DFT results

HgGeSe2 (space group Pmn21, orthorhombic), -2.4% (001) biaxial strain by DFT (PBE) (remark: doubtful: it relaxed to a cell whose proportions differ from the given one's by over 8%) => calculated smallest direct gap 0.705 eV
Rh2VSn (space group Fm-3m, cubic) by DFT (PBEsol) => volume 15 Å³/atom; vs experimental value: volume = 14.84 Å³/atom (diffraction)
SrAl2ZrO6 (space group Imm2, orthorhombic), -0.8% (001) biaxial strain by RPBE => mean electron effective mass 1.24 m_e
zinc-blende ZnS (space group F-43m, cubic), ε_[110] = -2.4%, uniaxial by HSE06@PBE => calculated smallest direct gap 3.073 eV; vs experimental value: unstrained ZnS (sphalerite, F-43m): band gap = 3.6 eV (at Γ)
L10 PtMn by DFT (PBEsol) (remark: not the ground state; without LO-TO splitting) => highest zone-center phonon frequency 230 cm-1
copper zinc silicon sulfide (space group Pmn21, orthorhombic) by WC (remark: doubtful: it includes the strain energy of another functional's geometry) => formation energy -0.6 eV/atom
B2AsSb (space group P3m1, trigonal) by WC (remark: without LO-TO splitting) => highest zone-center phonon frequency 662 cm-1
Sr3FeN3 (space group P63/m, hexagonal), in the Ba3FeN3 lattice by DFT-LDA (remark: doubtful) => density of states within about 0.4 eV of the Fermi level 0.320 states/eV per atom
TlBiTeSe (space group C2/m) by DFT-LDA => mean electron effective mass 0.09 m_e
Sn5Ge4C (space group R3m) by DFT (PBE) => formation energy 0.3 eV/atom
MgZnO2 (space group P3m1) by WC (remark: doubtful: it includes the strain energy of another functional's geometry) => energy relative to the P-3m1 order -1.436 meV/atom
ordered W0.5Mo0.5SSe (space group P3m1, trigonal), -1.5% (0001) biaxial strain by HSE06 hybrid DFT => calculated band gap 1.2 eV; vs experimental value: W0.5Mo0.5SSe (alloy, P63/mmc): optical gap = 1.74 eV (nanostructure, UV-Vis absorbance)
Si2GeO6 (space group C222), +2.4% uniaxial strain along [100], other dimensions held by PBE+D3 => energy relative to the unstrained cell 4.524 meV/atom, uniaxial stress, positive in tension 4.106 GPa
10H-silicon carbide (space group P3m1, trigonal) by RPBE+D3 => calculated band gap 2.1 eV; vs experimental value: SiC (6H, P63mc): band gap = 3.02 eV (298 K)
Ga2NP (space group P-6m2, hexagonal) by DFT-LDA => volume 16 Å³/atom
ordered Mg2Ge0.5Si0.5O4 (space group P3m1, trigonal), ε_[0001] = -1.6%, uniaxial by DFT (PBEsol) => mean electron effective mass 0.41 m_e